Simulation summary

When the lithium tantalum niobium oxide Li$_{2}$TaNbO$_{6}$ in R$\bar{3}$, No. 148 ((0001) in-plane biaxial strain of +2%, no out-of-plane cell relaxation) is calculated with DFT-PBEsol, the avg. in-plane stress (+ = tension) is 5.827 GPa. When Pd2Ir2GeSi in P-6m2 is calculated with PET-OMat-S (machine-learned potential), the lowest zone-centre optic mode frequency (negative when imaginary) is -95.34 cm-1. When the zirconium titanium nitride ZrTiN$_{2}$ in P$\bar{6}$m2, No. 187 is calculated with PET-MAD-S 1.6 (machine-learned potential) (remark: without LO-TO splitting), the maximum zone-center phonon frequency (no LO-TO splitting) is 676 cm-1. As measured, SrSe (Fm-3m) at ambient pressure has a band gap of 3.81 eV (single crystal, optical spectra). We ran RPBE on rock-salt SrSe in Fm-3m (at 4 GPa) and found that its calculated band gap is 2.4 eV. We ran DFT-PBEsol on TiZrCaBaO$_{6}$ in F$\bar{4}$3m, No. 216 and found that its electron effective mass is 0.58 m_e. We ran MACE-MPA-0 (machine-learned potential) on the strontium hafnium titanium oxide Sr$_{2}$HfTiO$_{6}$ in P4/mcc, No. 124 and found that its ΔH$_{f}$ is -3.4 eV/atom. When the gallium aluminum phosphide GaAlP$_{2}$ in P$\bar{4}$m2, No. 115 ((110) in-plane biaxial strain of +2.4%, no out-of-plane cell relaxation) is calculated with DFT-PBEsol (remark: without LO-TO splitting), the maximum zone-center phonon frequency (no LO-TO splitting) is 407 cm-1. Experimentally, unstrained SiO2 (C2/c) has a volume of 17.22 Å³/atom (diffraction). When SiO2 in C2/c (-1.5% uniaxial strain along [010]) is calculated with DFT-PBEsol, the mean atomic volume is 15 Å³ per atom. We ran PBE0@PBE on Cs2AgYF6 in Fm-3m (on the lattice of Cs2NaYF6) and found that its calculated band gap is 6.1 eV. In the lab, unstrained TiO2 (rutile, P42/mnm) shows a smallest direct gap of 3.2 eV. We ran revPBE on rutile TiO2 in P42/mnm (-0.75% uniaxial strain along [001]) and found that its calculated minimum direct band gap is 1.921 eV. We ran rev-vdW-DF2 on the molybdenum sulfide MoS$_{2}$ in P2$_{1}$/m, No. 11 and found that its calculated band gap is 0.0 eV. We ran DFT-PBE on the magnesium lead oxide MgPbO$_{3}$ in R3c, No. 161 and found that its calculated band gap is 0.9 eV. When TiPbO3 (P4mm) is measured, the volume is 12.62 Å³/atom (298 K, diffraction). When tetragonal TiPbO$_{3}$ in P4mm, No. 99 is calculated with DFT-PBE, the mean atomic volume is 14 Å³ per atom. When Al3PAsSb in P3m1 is calculated with DFT-PBEsol, the lattice parameter along the a axis is 4.072 Å, the unit-cell edge length c is 10.02 Å, the D$_{calc}$ is 3.563 g cm⁻³ and the average nearest-neighbour interatomic distance is 2.448 Å. We ran HSEsol on a freestanding sheet of CrGeTe$_{3}$ and found that its CBM depth below vacuum is 4.3 eV. Experiment gives GaN (P63mc) a band gap of 3.39 eV (300 K). We ran GW (G0W0 from PBEsol) on GaN in P63/mmc and found that its calculated minimum direct band gap is 2.863 eV. Experimentally, unstrained MnCr2O4 (spinel, Fd-3m) has a saturation moment per atom of 0.171 μB. We ran HSEsol on the manganese chromium oxide MnCr$_{2}$O$_{4}$ in I4$_{1}$md, No. 109 (+1.5% (100) biaxial strain) and found that its net magnetic moment μ is 0.0 Bohr magnetons per atom. When RbPb2PBr2 in P-6m2 (+1% biaxial strain in the (0001) plane) is calculated with DFT-PBEsol, the E$_{strained}$ − E$_{unstrained}$ is 0.884 meV/atom and the avg. in-plane stress (+ = tension) is 0.489 GPa. When monoclinic Na$_{2}$CO$_{3}$ (+1.5% (001) biaxial strain) is calculated with DFT-PBE (remark: doubtful), the direction-averaged hole mass m$_{h}$ (harmonic mean) is 3.399 m_e. When the titanium silicide TiSi$_{2}$ in Fm$\bar{3}$m, No. 225 is calculated with DFT-PBE, the D(E) averaged from about 0.2 eV below to about 0.2 eV above E$_{F}$ is 1.058 states/eV per atom, the mean Fermi velocity ⟨v$_{F}$⟩ is 3.627 10⁵ m/s, the electron spin polarization in an energy window around E$_{F}$ is 17.46 % and the max. atomic spin moment m$_{s}$ is 0.271 μB. When Ag5PdSn2 in Pmm2 is calculated with DFT (LDA), the ΔH$_{f}$ is -0.1 eV/atom. When Ge$_{3}$C$_{2}$S$_{2}$ in P3, No. 143 is calculated with AM05 (remark: doubtful: it includes the strain energy of another functional's geometry), the ΔH$_{f}$ is 0.5 eV/atom. We ran DFT-r2SCAN on Ir4ZnAlB4 in C2/m and found that its D(E) averaged from about 0.2 eV below to about 0.2 eV above E$_{F}$ is 0.197 states/eV per atom. When Zn$_{3}$MgS$_{2}$Te$_{2}$ in P3m1, No. 156 is calculated with DFT-PBE, the Debye temperature from elastic constants is 259.0 K.